Crystal, Space group, System, Method, Remark, Result, experiment
CoRuNiSi6, P3m1, -, revTPSS, doubtful: it includes the strain energy of another functional's geometry, formation energy from the elements -0.44 eV/atom, -
Y6Co2Ga, Immm, -, PBE, -, net magnetization 0.00 μ_B/atom, -
Ga3Al3As5Sb, P3m1, -, r2SCAN+D3(BJ), doubtful: the gap is so narrow that the bands may be crossed or inverted, theoretical band gap 0.14 eV, -
Li2Pt7Pd7, Cm, +0.8% biaxial strain in the (010) plane, AM05, -, DOS within ~0.4 eV of EF 1.102 states/eV per atom, -
GaAlBN3, C2221, -, PBE, -, volume 9.2 Å³ per atom, -
CdZnTe2, P3m1, +1% biaxial strain in the (0001) plane, r2SCAN0, -, theoretical band gap 2.47 eV, -
TaWMo2P4, Cm, -, PBE, -, theoretical band gap 0.00 eV, -
Li2La2Zr3Se10, I4/mmm, at 4 GPa, PBE, doubtful, DOS within ~0.4 eV of EF 0.083 states/eV per atom, -
Fe3Pt2, I4/mmm, -, PBEsol, -, volume 12.8 Å³ per atom, -
Zr2AlN, P63/mmc, -, PBEsol, -, theoretical band gap 0.00 eV, -
Fe2IrPd, P4/mmm, -, r2SCAN, "doubtful: the average over energy may be far from the value at the Fermi level itself, and can even change the other way", DOS within ~0.4 eV of EF 0.550 states/eV per atom, -
hexagonal graphite (C), -, +1.12% shear strain between [1-100] and [11-20], GFN1-xTB (tight binding), -, lowest optical phonon frequency at Γ (imaginary shown as negative) 21.08 cm⁻¹, -
CdZnGe4O10, Amm2, -1.6% biaxial strain in the (001) plane, PBEsol, -, energy difference ΔE with respect to the unstrained lattice 3.568 meV/atom; mean in-plane stress (negative in compression) -2.989 GPa, -
defect chalcopyrite HgIn2Se4, -, "+1.5% biaxial strain in the (001) plane, other dimensions held", PBE, -, lowest optical phonon frequency at Γ (imaginary shown as negative) 42.10 cm⁻¹, -
GaSb, -, -, SevenNet-l3i5 (machine-learned potential), -, volume 29.3 Å³ per atom, -
Co3In2Te2, R-3m, spins ferromagnetic, r2SCAN, doubtful, volume 19.7 Å³ per atom, -
CoNi2, P-3m1, -, LDA, -, DOS within ~0.2 eV of EF 1.193 states/eV per atom; mean Fermi velocity ⟨vF⟩ 3.079 10⁵ m/s; DOS spin polarization near EF -74.21 %; largest on-site spin moment 1.753 μB, -
Ir2Pd3, Immm, -, PBEsol, -, longest Ir bond length in the first coordination shell 2.755 Å, -
Ba2YInSe5, Cmc21, +3% biaxial strain in the (001) plane, optB88-vdW, -, theoretical band gap 0.98 eV, "unstrained Ba2YInSe5 (Cmc21): band gap 2.31 eV (powder, diffuse reflectance)"
LaCuNCl, R3m, at 3 GPa, PBE, -, change in cell volume -4.425 %, -
HfPtS2Se2, P2/m, -, r2SCAN+D3(BJ)+SOC, doubtful: it includes the strain energy of another functional's geometry, formation energy from the elements -1.02 eV/atom, -
MgZnO2, R-3m, +2% uniaxial strain along [1-100], PBEsol, -, volume 9.6 Å³ per atom, -
MoSeTe, P-3m1, +3% biaxial strain in the (0001) plane, PBE+D3(BJ), -, energy difference ΔE with respect to the unstrained lattice 21.02 meV/atom; mean in-plane stress (negative in compression) 4.990 GPa, -
NiCu2, I4/mmm, -, rev-vdW-DF2, -, lowest optical phonon frequency at Γ (imaginary shown as negative) 173.2 cm⁻¹, -